With r2SCAN+D3(BJ), we obtain for a $\mathrm{Ge_{N}}$ center (6-fold site) in HfZnN$_2$ in P3m1 (1-in-18 replacement) a net spin moment of the cell of 1 μB and a largest spin moment on one atom of 0.190 μB.
With DFT-PBEsol, we obtain for HfZr3Ti4Pd4 in I4mm a volume of 17.4 Å³/atom.
Calculations on GeBi$_4$Te$_7$ in P$\bar{3}$m1 with TASK yield a calculated widest gap near the Fermi level of 1.104 eV and a calculated gap between filled and empty levels of 1.104 eV. When it is measured, the band gap is 0.21 eV (powder, temperature dependence of resistivity in the intrinsic region).
Calculations on a (100) film of Sn$_4$CaSe$_6$ (ca. 9 Å thick, in the ordered crystal's own setting) with rev-vdW-DF2 yield a work function of 4.92 eV.
Calculations on a $\mathrm{Sb_{As}}$ center (site 5 of 5) in Al$_3$In$_5$P$_3$As$_5$ in Pm (1-in-10 replacement) with DFT-r2SCAN yield a substitution energy of 0.73 eV.
With DFT-PBEsol, we obtain for a (11$\bar{2}$0)-oriented ScLuY$_2$O$_6$ surface in P$\bar{6}$m2 (thickness t = 7.2 Å) a surface energy of 1.27 J/m2.
Calculations on a $\mathrm{As_{Ti}}$ center in B2 RuTi in Pm$\bar{3}$m (1-in-16 replacement) with DFT-r2SCAN yield a lattice constant a of 3.062 Å, a mean distance from the doped site to its 8 nearest neighbours of 2.645 Å and a change in volume per atom of -0.515 %.
Calculations on a $\mathrm{Zr_{Ti}}$ center in TiHf$_5$N$_6$ in P$\bar{6}$m2 (1-in-4 replacement) with DFT-HSE06 yield a density of states within about 0.4 eV of the Fermi level of 0.186 states/eV per atom.
Calculations on a neutral Se vacancy (next to 2 Cd, 1 Mg and 1 Zn) in Mg3Cd3Zn2Se8 in P-4 (32-atom cell, from the pure elements) with DFT-r2SCAN yield a formation energy of 3.12 eV.
With DFT-PBEsol, we obtain for a neutral N vacancy (next to 1 Al, 2 Ga and 1 Y) in YGaAl2N4 in Pm (32-atom cell) a net spin moment of the cell of 0.926 μB and a largest spin moment on one atom of 0.053 μB.
With HSE03, we obtain for a neutral $\mathrm{V_{Sr}}$ center (4-fold site) in Bi$_2$ZnSr$_6$ in P31m (27-atom simulation cell) (remark: doubtful: the average over energy may be far from the value at the Fermi level itself, and can even change the other way) a density of states within about 0.4 eV of the Fermi level of 0.357 states/eV per atom.
With rVV10, we obtain for a $\mathrm{Rh_{Hf}}$ center in hafnium triselenide (HfSe$_3$) in P2$_1$/m (1-in-8 replacement) a substitution energy of 4.13 eV.
Calculations on W3Mo3Al2 in Pmm2 with DFT (LDA) yield a volume of 14.8 Å³/atom.
Calculations on a $\mathrm{Re_{Ti}}$ center in ordered Zr$_{0.5}$Ti$_{0.5}$Se$_2$ in P2/m (1-in-4 replacement) with PET-OMat-S (machine-learned potential) (remark: doubtful: it includes the strain energy of another functional's geometry) yield a substitution energy of 3.28 eV.
Calculations on a $\mathrm{Cd_{V}}$ center in VNi$_2$AgS$_4$ in P$\bar{4}$2m (1-in-4 replacement) with DFT-r2SCAN yield a substitution energy of 4.43 eV.
With DFT-r2SCAN, we obtain for iron distannide (FeSn$_2$) in I4/mcm (remark: not the ground state) a density of states within about 0.4 eV of the Fermi level of 0.494 states/eV per atom, a spin polarisation near the Fermi level of -21.53 % and a largest spin moment on one atom of 2.463 μB. When it is measured, the ordered moment is 1.7 μB (for Fe, at 5 K).